Calculated properties

compound	symmetry	case	theory	result	lab value
Mn3MgAs2	P4/nmm	-	r²SCAN	DOS(E_F) 0.34 per eV per atom	-
AuK2P	Cmcm	-	PBE	ΔH_f -0.51 eV atom⁻¹	-
PbMnO3	P4mm	-	r2SCANh	ΔH_f -1.56 eV atom⁻¹	-
GaCoMn2	R-3m	-	r²SCAN	largest site-resolved magnetic moment 3.46 μB; net magnetization 0.00 T; magnitude of the spin polarization at the Fermi level 0.0 %; energy of the lowest non-ferromagnetic order relative to the ferromagnetic state -92 meV per magnetic atom	GaCoMn2 (F-43m): saturation moment per atom = 0.5125 μB (polycrystal, 5 K, SQUID VSM magnetisation)
Be3Au2Os	P4/mmm	-	r²SCAN	volume per atom 12.1 Å³ per atom	-
MoBO3	R-3c	-	r²SCAN	volume per atom 10.0 Å³ per atom	-
HgTl2SiSe4	I-42m	-	r2SCAN+rVV10	total magnetic moment per atom 0.00 μB per atom	-
Ba3Co(CN)3	P63/m	-	r²SCAN	total magnetic moment per atom 0.00 μB per atom	-
AuLi3O	Pm-3m	-	a learned potential, on a structure that the potential relaxed and DFT didn't	MLIP-relaxed volume (no DFT relaxation) 11.91 Å³ per atom; MLIP formation energy (MLIP-relaxed structure, no DFT relaxation) -1.242 eV atom⁻¹; energy relative to competing phases from a machine-learning potential, on a geometry optimized with the potential but not with DFT 191 meV atom⁻¹	-
lithium thiophosphate	Cmc2_1	-	HSE06	calculated E_g 3.82 eV	-
molybdenum(III) oxide	R-3c	double counting: following, kelvin: 600	PBEsol+DMFT at 600 K	magnetic-ion character at the poorer band edge in DMFT, set to 0 if gapless or if a wide band determines the gap 0.0 %	-
Hf6IrAs2	P-62m	-	r²SCAN	total magnetic moment per atom 0.00 μB per atom	-
MnLiIO6	P312	-	r²SCAN	mass per unit volume 4.72 g/cm³; energy above the lowest-energy combination of other phases 17 meV atom⁻¹; E_coh 3.78 eV atom⁻¹	-
TcMnO3	R-3	-	r²SCAN	ΔH_f -1.79 eV atom⁻¹	-
BiYF6	P-6	-	r²SCAN	optical dielectric constant calculated with r2SCAN 2.73	-
Hf2CuNaSe5	Cmcm	-	PBE	calculated E_g 0.52 eV	-